Computed values

sX-LDA run on Ca2SnO4 (space group Pnma) finished: calculated lowest direct band-gap energy E_dir = 3.816 eV; vs lab value: Ca2SnO4 (Pbam): band gap 5.05 eV
HISS run on Y3Sc3Al2N8 (space group R3m) finished: calculated lowest direct band-gap energy E_dir = 2.431 eV, hole conductivity effective mass (directional harmonic mean) = 0.450 m₀
GGA-PBEsol run on YTaO₄ (yttrium orthotantalate) (space group Cmc2₁) finished: calculated lowest direct band-gap energy E_dir = 3.797 eV; vs lab value: YTaO4 (C2/c): optical gap 5.0 eV (single crystal, absorption edge from Tauc plots of polarized transmittance)
HSE run on YScOS₂ (space group P4/nmm) finished: calculated lowest direct band-gap energy E_dir = 0.638 eV
GW (G0W0@r²SCAN) run on ordered MgGa₀.₅Al₁.₅O₄ (space group R3m), +2.4% (101̄0) biaxial strain, out-of-plane dimension fixed finished: calculated lowest direct band-gap energy E_dir = 5.978 eV
HSEsol run on C₆H₈FNTe₂ (space group P4₁) finished: calculated lowest direct band-gap energy E_dir = 2.604 eV
vdW-DF2 run on BaLa2O4 (space group Cmcm), -0.75% uniaxial strain along [100] finished: calculated lowest direct band-gap energy E_dir = 2.862 eV
DD-r²SCANH run on Cs₆OSe₂ (space group P3̄m1), at a pressure of 0.5 GPa finished: calculated lowest direct band-gap energy E_dir = 3.733 eV, median of the energy distribution of optical transitions = 7.633 eV